Computed values

Task: estimate the PBE+SOC result for rock-salt NbC (+1.6% biaxial strain in (001), no Poisson relaxation).
Answer: calculated bandgap 0.0 eV
Experiment gives unstrained NbC (NaCl type, Fm-3m) a band gap of 0 eV (a metal, no gap).

Q: What does optB86b-vdW give for hexagonal molybdenum vanadium nitride (MoVN₂) (P6̄m2) (lattice fixed to that of NbVN₂)?
A: The DOS within ~0.2 eV of E_F is 0.440 states/eV per atom and the Fermi-surface average of v_F is 3.424 10⁵ m/s.

Task: estimate the PBEsol result for trigonal yttrium gallium nitride (YGaN₂) (P3m1) (-2.25% biaxial strain in (112̄0), no Poisson relaxation) (remark: doubtful).
Answer: hole effective mass m_h* harmonically averaged over directions 1.912 mₑ

Task: estimate the PBEsol result for cubic Al (Fm3̄m) (+0.8% biaxial strain parallel to (111)).
Answer: room-temperature resistivity 2 μΩ cm
In the lab, unstrained Al (fcc, Fm-3m) shows a resistivity of 2.65 μΩ cm (300 K).

Q: What does PBEsol give for tetragonal rubidium nitride (RbN₃) (P4/mmm) (under an applied pressure of 12 GPa)?
A: The lowest zone-center optical phonon frequency (negative if imaginary) is 167.1 cm⁻¹.

Q: What does GLLB-SC give for trigonal mercury magnesium sulfide (HgMgS₂) (P3m1)?
A: The hole effective mass m_h* harmonically averaged over directions is 0.426 mₑ.

Q: What does HSE06@PBE give for Ca2ZnN2 (I4/mmm) (+1.6% biaxial strain in the (001) plane, other dimensions held)?
A: The calculated lowest direct bandgap is 2.035 eV.
As measured, unstrained Ca2ZnN2 (crystalline Ca2ZnN2, I4/mmm) has a smallest direct gap of 1.9 eV (powder).

Q: What does r2SCAN give for trigonal Ru-Ag-Rh compound RuAgRh₂ (P3m1)?
A: The elastic stiffness coefficient c13 is 144.2 GPa, the elastic stiffness coefficient c33 is 324.4 GPa, the elastic stiffness coefficient c44 is 46.33 GPa, the direction-averaged Drude plasma frequency is 5.819 eV, the in-plane Drude plasma frequency is 6.483 eV and the ω_p ∥ c is 4.185 eV.

Q: What does LDA give for Na5Li3Te4 (P-43m)?
A: The hole effective mass m_h* harmonically averaged over directions is 0.559 mₑ, the Voigt–Reuss–Hill shear modulus is 11.96 GPa, the E_VRH is 30.96 GPa, the largest normal-mode wavenumber at the simulation cell's Brillouin-zone center is 285.3 cm⁻¹, the ΔH_mix relative to Li₂Te (Fm3̄m) and Na₂Te (Fm3̄m) is 39.58 meV atom⁻¹ and the Poisson's ratio ν_H in the Hill approximation is 0.294.

Q: What does r2SCAN give for tetragonal gallium scandium indium nitride (GaScInN₃) (I4mm) (remark: doubtful)?
A: The hole effective mass m_h* harmonically averaged over directions is 0.590 mₑ.

Task: estimate the PBE result for rock-salt SrSe (Fm3̄m).
Answer: mean atomic volume 31 Å³ per atom
When it is measured, the volume is 30.23 Å³/atom (diffraction).

Task: estimate the r2SCAN result for cubic titanium indium nitride (Ti₃InN₄) (Pm3̄m).
Answer: mean atomic volume 10 Å³ per atom

Q: What does optB88-vdW give for alpha-Ti (under an applied pressure of 3 GPa)?
A: The calculated bandgap is 0.0 eV.
Experiment gives Ti (P63/mmc) at ambient pressure a band gap of 0 eV (a metal, no gap).

Q: What does LDA give for cubic WSTe (F4̄3m) (lattice fixed to that of ReSTe)?
A: The DOS within ~0.4 eV of E_F is 0.599 states/eV per atom.

Q: What does PBE give for tetragonal AlB₂N₂P (I4̄m2)?
A: The calculated bandgap is 1.1 eV.

Task: estimate the PBEsol result for epsilon-FeSi (P213) (at 1.5 GPa) (remark: without LO-TO splitting).
Answer: highest-frequency Γ mode without LO–TO splitting 486 cm⁻¹
In experiments on FeSi (cubic B20, P213) at ambient pressure, the highest zone-centre phonon is 454 cm⁻¹ (single crystal, 4 K, far-infrared reflectivity).

Q: What does LDA give for tetragonal indium gallium aluminum arsenide (InGa₂AlAs₄) (P4̄m2)?
A: The mean atomic volume is 24 Å³ per atom.

Q: What does B3LYP give for zinc-blende SiGe (-2.4% biaxial strain in (001), no Poisson relaxation)?
A: The calculated lowest direct bandgap is 3.543 eV.

Q: What does LDA give for theta-Al2Cu (I4/mcm) (at 6 GPa)?
A: The mean atomic volume is 13 Å³ per atom.
In experiments on Al2Cu (I4/mcm) at ambient pressure, the volume is 14.96 Å³/atom (diffraction).

Task: estimate the HSE06@PBE result for hexagonal La2O2S (P-3m1) (at 6 GPa).
Answer: calculated bandgap 4.5 eV

Q: What does PBE give for hcp Y (P63/mmc) (remark: without LO-TO splitting)?
A: The highest-frequency Γ mode without LO–TO splitting is 152 cm⁻¹.

Task: estimate the GW (G₀W₀@PBEsol) result for cristobalite-type BAsO₄ (+1% biaxial strain parallel to (001)).
Answer: calculated lowest direct bandgap 8.136 eV

Q: What does PBEsol give for rutile-type RhO₂?
A: The lattice parameter a is 4.465 Å, the lattice constant c is 3.079 Å, the crystallographic density D_x is 7.299 g/cm^3 and the average nearest-neighbor distance ⟨d_NN⟩ is 1.938 Å.
When RhO2 (P42/mnm) is measured, a = 4.486, c = 3.088 Å (powder) and the density is 7.2 g/cm³.

Task: estimate the PET-MAD-S 1.6 (machine-learned potential) result for KTaSe3 (Pm-3m).
Answer: polycrystalline longitudinal elastic wave velocity v_l 4.556 km s⁻¹, shear sound speed (polycrystalline) 2.495 km s⁻¹ and elastic Debye temperature θ_D 278.8 K